| formula | space group | case | method | remark | result | measured |
|---|---|---|---|---|---|---|
| Be3ZnAt8 | C2 | - | optB86b-vdW | doubtful | me* 0.27 m_0 | - |
| cubic Au3BaSi | Pm-3m | - | PET-MAD-S 1.6 (machine-learned potential) | - | compression modulus 61 GPa | - |
| trigonal Ba3HfO9Ti2 | P-3m1 | - | GGA-PBEsol | - | isotropic shear modulus μ (Hill approximation) 111.1 GPa; aggregate Young's modulus Y (VRH) 275.2 GPa; stiffness matrix element C11 324.6 GPa; stiffness matrix element C12 102.1 GPa; stiffness matrix element C13 100.6 GPa | - |
| monoclinic HgMn3S2Te2 | Cm | - | r²SCAN | - | me* 0.25 m_0 | - |
| trigonal Al2CuNi | P3m1 | - | EAM (force field) | doubtful: it relaxed to a cell whose proportions differ from the given one's by over 8%; without LO-TO splitting | highest-frequency Γ mode without LO–TO splitting 298 1/cm | - |
| monoclinic CdCu2STe3Ti | Cm | - | AM05 | doubtful: it includes the strain energy of another functional's geometry | formation enthalpy -0.3 eV/atom | - |
| Y4CuZn | P4/mmm | - | GGA-PBEsol | - | minimum optical phonon frequency ω_min at the Γ point (imaginary modes negative) 63.11 1/cm | - |
| ThSi2-type yttrium disilicide | - | - | GGA-PBEsol | - | ρ(300 K) 27 μΩ-cm | YSi2 (phase not stated): resistivity 69 μΩ cm (298 K) |
| trigonal AlGa2P3 | P3m1 | - | r²SCAN | - | cell volume per atom 20 Å³ per atom | - |
| CaCrBr5Cl | P1 | - | rVV10 | - | formation enthalpy -1.4 eV/atom | - |
| In3AlAs4 | Pmm2 | - | HSE | - | calculated band gap 0.9 eV | - |
| tetragonal GaInSe4Zn | I-4 | - | r²SCAN | - | static k value 10 | - |
| CaSb2TiO6 | R3 | - | GGA-PBEsol | - | mean electronic dielectric constant ε∞ 5.412; polarization-averaged long-wavelength refractive index 2.326; extraordinary minus ordinary refractive index -0.206 | - |
| orthorhombic IrV | - | +1.2% axial strain in the [010] direction | SG4 | - | cell volume per atom 13 Å³ per atom | unstrained IrV (Cmmm): volume 13.67 Å³/atom (diffraction) |
| tetragonal CsI2Li | P4/nmm | -1.5% axial strain in the [001] direction | r²SCAN | without LO-TO splitting | highest-frequency Γ mode without LO–TO splitting 330 1/cm | - |
| monoclinic CsHS3 | P21 | - | HSE | - | me* 1.07 m_0 | - |
| orthorhombic Mo2P4TaTi | Amm2 | - | r²SCAN | - | D_calc 7.560 g/cc; mean NN distance 2.469 angstrom; lattice constant a 3.255 angstrom; cell parameter along the b axis 6.479 angstrom; c-axis length 11.34 angstrom; mean bond length between the Ti site and its 6 nearest neighbours 2.489 angstrom | - |
| MgGa2Te4 | P-42m | - | PET-OMat-S (machine-learned potential) | - | formation enthalpy -0.5 eV/atom | - |
| CuAl3P2Te2 | P-4m2 | - | GGA-PBEsol | - | cell volume per atom 23 Å³ per atom | - |
| TiP-type zirconium monoarsenide | - | under 2.5 GPa pressure | HSE | - | calculated band gap 0.0 eV | ZrAs (P63/mmc) at ambient pressure: band gap 0 eV (metallic, no gap) |
| K2SnH6 | Fm-3m | - | PET-OMat-S (machine-learned potential) | - | formation enthalpy 0.0 eV/atom | - |
| tetragonal GaIn5S8 | I-4 | - | PET-OMAD-S (machine-learned potential) | - | formation enthalpy -0.5 eV/atom | - |
| monoclinic InO4Rb2Tl | P2/m | - | GGA-PBEsol | - | me* 0.27 m_0 | - |
| HP3-silicon disulfide | - | - | PET-OMat-S (machine-learned potential) | - | cell volume per atom 23 Å³ per atom | volume 21.34 Å³/atom (diffraction) |